Calculated properties

| crystal | symmetry | case | observed | method | remark | result |
|---|---|---|---|---|---|---|
| LiZr2Mo | P4/mmm | - | - | PET-OMat-S (machine-learned potential) | without LO-TO splitting | highest phonon wavenumber at q = 0 (without LO–TO splitting) 337 cm⁻¹ |
| Ba2IrO4 | I4/mmm | +1.6% biaxial strain in the (100) plane | - | HSE | - | mean atomic volume 15.3 Å3/atom |
| Nb2FeNi9 | P4/mmm | - | - | HISS | - | calculated VBM–CBM gap 0.00 eV |
| Na3Cu3As2Se2S6 | P1 | - | - | GGA-PBEsol | - | ρ 3.612 g/cm^3; nearest-neighbor distance averaged over all atoms 2.340 angstrom; a-axis length 6.373 angstrom; b 6.387 angstrom; c lattice constant 8.592 angstrom; average distance from the As site to its 4 nearest neighbors 2.263 angstrom |
| ZrCo3Ge2Si2 | Pm | - | - | r²SCAN | - | Debye temperature derived from elastic moduli 363.4 K |
| TaNb₂Cr₂N₅ | Imm2 | pressurized to 5 GPa | - | r²SCAN | - | mean atomic volume 9.9 Å3/atom |
| CuPt₃Au₃In₃ | P3m1 | - | - | PET-OMat-S (machine-learned potential) | without LO-TO splitting | highest phonon wavenumber at q = 0 (without LO–TO splitting) 182 cm⁻¹ |
| AlSiO₃ | P3̄1m | +1.5% (0001) biaxial strain, out-of-plane dimension fixed | - | GGA-PBEsol | - | calculated VBM–CBM gap 4.92 eV |
| strontium thioaluminate | I422 | - | - | GGA-PBEsol | - | mean atomic volume 22.7 Å3/atom |
| Cs2NaVI6 | P-3m1 | - | - | DFT-LDA | doubtful: it includes the strain energy of another functional's geometry | formation energy per atom -1.35 eV per atom |
| Fe₃RhNi₈ | C2/m | - | - | MACE-MPA-0 (machine-learned potential) | - | lowest zone-centre optic mode frequency (negative when imaginary) 115.4 cm⁻¹ |
| BeCaO₂ | I4̄2d | - | - | HSE | - | compression modulus 136 GPa |
| Al₆BAs₇ | R3m | +2.25% (0001) biaxial strain, out-of-plane dimension fixed | - | GGA-PBEsol | doubtful: the gap is so narrow that the bands may be inverted | effective mass of electrons 0.07 m_0 |
| Ca3Ag2Sn2Sb4 | P-3m1 | - | - | TM | - | DOS near E_F (about ±0.4 eV) 0.178 states/eV per atom |
| ZnSiO3 | Pnma | - | ZnSiO3 (amorphous): refractive index 1.65 (at 589 nm) | TASK | - | absorption edge at α = 10 μm⁻¹ 7.360 eV; 589 nm reflectivity 7.912 %; refractive index at a wavelength of 589 nm 1.783; k at 589 nm 0.000; refractive index at a wavelength of 193 nm 2.012; k at 193 nm 0.008 |
| Lu₃Ga₂Al₂N₇ | R3m | - | - | HSE | - | formation energy per atom -1.04 eV per atom |
| Ag2In4BiSbS4 | C222 | - | - | PET-MAD-S 1.6+D3(BJ) (machine-learned potential) | - | mean atomic volume 27.8 Å3/atom |
| CuGePS | R3m | - | - | GGA-PBEsol | - | formation energy per atom -0.26 eV per atom |
| KLiCdO₂ | C2/m | - | - | r2SCAN+rVV10 | - | formation energy per atom -1.55 eV per atom |
| tantalum diarsenide | C2/m | ε_biax = +2% in the (001) plane | TaAs2 (monoclinic NbAs2-type, C2/m): a = 9.338, b = 3.385, c = 7.757 Å (single crystal, 300 K, single-crystal X-ray diffraction, on the paper's own axes); unstrained TaAs2 (NbAs2 type, C2/m): density 10.34 g/cm³ (X-ray density, X-ray diffraction) | r²SCAN | - | a-axis length 9.555 angstrom; b 3.490 angstrom; c lattice constant 7.794 angstrom; ρ 9.836 g/cm^3; nearest-neighbor distance averaged over all atoms 2.626 angstrom; distance from tantalum to the closest atom in its first coordination shell 2.675 angstrom |
| Li₂FeO₄ | Cmcm | - | - | PET-OMat-S (machine-learned potential) | not the ground state | mean atomic volume 10.9 Å3/atom |
| Bi₂SSeTe | Pm | - | - | PET-OMat-S+D3(BJ) (machine-learned potential) | - | mean atomic volume 29.2 Å3/atom |
| ordered Mg₀.₂₅Hg₀.₇₅S₀.₆₂₅Se₀.₃₇₅ | P3m1 | ε_biax = -1.2% in the (112̄0) plane | - | GGA-PBEsol | - | mean atomic volume 25.8 Å3/atom |
| Cd2CoPtN | P4/mmm | - | - | HSE | - | lowest zone-centre optic mode frequency (negative when imaginary) -44.01 cm⁻¹ |